First-principles data

RhCo5Ni4 in P3m1, -1.5% biaxial strain in the (0001) plane; DFT (r2SCAN); total magnetic moment per atom 1.24 μ_B/atom
OsS2Br12 in C2/m, no. 12, at the lattice parameters of OsSe2Br12; rVV10; total magnetic moment per atom 0.13 μ_B/atom
VCo3 intermetallic in I4/mmm, no. 139; mBEEF (remark: doubtful); total magnetic moment per atom 0.73 μ_B/atom
CrKS2O8 in P-3, no. 147; PBEsol+U; total magnetic moment per atom 0.25 μ_B/atom [experiment: saturation moment per atom = 0.25 μB (powder, 1.8 K, magnetisation against field)]